Calculated properties

| Formula | Space group | Case | Theory | Result | observed |
|---|---|---|---|---|---|
| CuZnH4 | Cmmm | - | RPBE | density of states within about 0.2 eV of the Fermi level 0.189 states/eV per atom | - |
| PrTiO3 | R-3c | - | GGA-PBE | density of states within about 0.2 eV of the Fermi level 1.165 states/eV per atom; spin polarisation near the Fermi level 72.84 %; largest spin moment on one atom 2.181 μB | PrTiO3 (phase not stated): ordered moment = 1.35 μB (for Pr, 7 K, neutron diffraction) |
| IrPd2NiGe2 | P-4m2 | uniaxially strained by +1.6% along [001], zero transverse strain | GGA-PBE | density of states within about 0.2 eV of the Fermi level 0.385 states/eV per atom; energy relative to the unstrained cell 3.123 meV/atom; uniaxial stress, positive in tension 4.319 GPa | - |
| Pd4GeTi | P-6m2 | at 3 GPa | AM05 | density of states within about 0.2 eV of the Fermi level 0.715 states/eV per atom | - |
| ZrCd2 | Fd-3m | - | LDA | density of states within about 0.2 eV of the Fermi level 1.334 states/eV per atom | - |
| Au2PdInSn4 | P2/m | (001) plane strained biaxially by +1.5%, remaining dimensions unchanged | GGA-PBEsol | density of states within about 0.2 eV of the Fermi level 0.431 states/eV per atom; energy relative to the unstrained cell 5.020 meV/atom; mean in-plane stress, positive in tension 2.292 GPa | - |
| TiSSe | P6_3mc | cell parameters taken from MoSSe | LDA | density of states within about 0.2 eV of the Fermi level 0.449 states/eV per atom | - |
| NbReGe2Si2 | Cm | -1% biaxial strain in the (001) plane | GGA-PBE | density of states within about 0.2 eV of the Fermi level 0.229 states/eV per atom | - |
| fcc Ir | - | under 1.5 GPa pressure | RPBE | density of states within about 0.2 eV of the Fermi level 0.982 states/eV per atom; mean Fermi velocity 7.462 10⁵ m/s; Drude plasma energy (mean over directions) 10.33 eV; resistivity times mean free path, ρλ (mean over directions) 3.755 10⁻¹⁶ Ω m² | Ir (Fm-3m): product of resistivity and mean free path = 3.8 10⁻¹⁶ Ω m² (film, 295 K, by Fuchs' model, Fuchs-Sondheimer fit of resistivity against thickness) |
| VNb3N4 | R-3m | under 16 GPa pressure | r²SCAN | density of states within about 0.2 eV of the Fermi level 0.553 states/eV per atom | - |
| Cu3Sn | Pmmn | under 6 GPa pressure | LDA | density of states within about 0.2 eV of the Fermi level 0.269 states/eV per atom | - |
| ZrTiSi4 | F222 | - | LDA (VWN) | density of states within about 0.2 eV of the Fermi level 0.368 states/eV per atom | - |
| HfTaCSi | R3m | - | LDA | density of states within about 0.2 eV of the Fermi level 0.617 states/eV per atom; mean Fermi velocity 4.175 10⁵ m/s | - |
| HfWTe2Se2 | - | free-standing 2D crystal | revPBE | density of states within about 0.2 eV of the Fermi level 0.618 states/eV per atom | - |
| AgCuAl | I4mm | under 16 GPa pressure | LAK | density of states within about 0.2 eV of the Fermi level 0.188 states/eV per atom; mean Fermi velocity 12.05 10⁵ m/s | - |
| NbSTe | R3m | cell parameters taken from ReSTe | rVV10 | density of states within about 0.2 eV of the Fermi level 1.621 states/eV per atom; mean Fermi velocity 1.391 10⁵ m/s | - |